Simulation summary

r²SCAN run on Mg2Zn15Al2 in R-3m finished: mean ε2 over 800–2500 nm (interband only, no Drude term) = 88
r²SCAN+rVV10 run on Na2TlSbBr6 in R3 finished: nearest-neighbour bond length d(Sb–Br) = 2.78 Å, nearest-neighbour bond length d(Na–Br) = 2.89 Å, nearest-neighbour bond length d(Tl–Br) = 3.22 Å
r²SCAN run on Sr2RhPtSn4 in Amm2 finished: average Bader volume of Sr = 19.7 Å^3, average Bader volume of Rh = 23.4 Å^3, average Bader volume of Pt = 26.8 Å^3, average Bader volume of Sn = 27.3 Å^3
r²SCAN+rVV10 run on monoclinic Cl3 Ga1 H6 N2 in C2/m, #12 finished: calculated direct band gap = 4.34 eV
r²SCAN run on orthorhombic Au2 In2 Sc3 in Cmmm, #65 finished: d ln μ/d ln V of the magnetic moment μ = 0.36, bulk modulus under hydrostatic loading = 83.4 GPa
r²SCAN run on tetragonal V3 W1 in P4/mmm, #123 finished: ρλ product along the least favorable axis = 7.90 ×10⁻¹⁶ Ω m²
r²SCAN run on hexagonal Co3 W1 in P6̄m2, #187 finished: shortest Co–Co bond length = 2.44 Å, shortest W–W bond length = 2.62 Å
r²SCAN+rVV10 run on orthorhombic I3 Na2 Rb1 in Immm, #71 finished: hole mass along the a-axis = 0.56 m_0, mh* along b = 5.2 m_0
r²SCAN run on CrFePt6 in P4/mmm finished: d ln μ/d ln V of the magnetic moment μ = 0.50, bulk modulus under hydrostatic loading = 240 GPa
r²SCAN+rVV10 run on cubic antiperovskite K₃OBr finished: Pugh's ratio B/G = 1.60, longitudinal speed of sound = 4.14 km/s, transverse acoustic velocity = 2.42 km/s, Debye velocity = 2.68 km/s, Debye temp. = 265 K, minimum lattice thermal conductivity κ_min = 0.55 W/m-K
HSE06 run on trigonal B2 Ni4 O25 S6 in P3̄, #147 finished: calculated direct band gap = 5.72 eV
r²SCAN run on trigonal Bi1 Np1 O6 Sr1 in P3̄1c, #163 finished: in-plane (ab) hole effective mass = 3.4 m_0, hole effective mass along the c axis = 9.4 m_0
r²SCAN run on orthorhombic Ca5 In2 Si2 in Cmce, #64 finished: Vzz(In) = -17.8 ×10²¹ V/m², asymmetry parameter η of the In EFG tensor = 0.43, magnitude of the In quadrupole coupling constant = 332 MHz, highest NQR transition frequency for In = 54.4 MHz, Vzz(Si) = -2.36 ×10²¹ V/m², asymmetry parameter η of the Si EFG tensor = 0.55
r²SCAN run on orthorhombic La1 Ru1 Zn2 in Pnma, #62 finished: average La Bader charge = 1.31 e, average Ru Bader charge = -1.02 e, average Zn Bader charge = -0.15 e
r²SCAN run on hexagonal Ge1 Hf2 P1 in P6₃/mmc, #194 finished: interband contribution to ε2 at 3 eV = 18, interband contribution to ε2 at 5 eV = 9.7
r²SCAN run on orthorhombic Al4 Pt1 Ru1 Y2 in Amm2, #38 finished: Y 4d projected DOS at the Fermi level (states/eV per Y atom) = 0.71, Ru 4d projected DOS at the Fermi level (states/eV per Ru atom) = 0.62, Pt 5d projected DOS at the Fermi level (states/eV per Pt atom) = 0.17, Al 3p projected DOS at the Fermi level (states/eV per Al atom) = 0.40
HSE06 run on GaAl3N4 in Pmn21 finished: calculated direct band gap = 4.96 eV, calculated band gap including spin-orbit coupling = 4.96 eV [experimental value: GaAl3N4 (alloy, P63mc): band gap = 5.2 eV (film, doped, 295 K, photoluminescence)]
r²SCAN run on orthorhombic Al2 Sc1 Zn1 in Ama2, #40 finished: perceptual lightness L* = 81, a* value = 1, CIELAB b* = 3, metric chroma C*ab = 3
r²SCAN run on monoclinic Ru5 Si3 in Cm, #8, ruthenium-99 Mössbauer spectra finished: mean isomer shift δ with respect to metallic ruthenium = -0.44 mm/s
r²SCAN run on monoclinic P2 Pd3 Sr1 in C2/m, #12 finished: perceptual lightness L* = 72, a* value = 7, CIELAB b* = 7, metric chroma C*ab = 10
r²SCAN run on YbMn2As2 in P-3m1 finished: nearest-neighbour bond length d(Mn–As) = 2.52 Å, nearest-neighbour bond length d(Yb–As) = 2.97 Å
r²SCAN run on monoclinic Co1 Fe4 in C2/m, #12 finished: Vzz(Co) = 2.18 ×10²¹ V/m², asymmetry parameter η of the Co EFG tensor = 0.01, magnitude of the Co quadrupole coupling constant = 22.1 MHz, highest NQR transition frequency for Co = 4.74 MHz
r²SCAN run on tetragonal Hf1 Mg3 Rh4 in P4/mmm, #123 finished: Hf 5d projected DOS at the Fermi level (states/eV per Hf atom) = 0.35, Rh 4d projected DOS at the Fermi level (states/eV per Rh atom) = 0.38
r²SCAN run on Ba2B6O9(OH)4 in P21 finished: electron effective mass = 0.62 m_0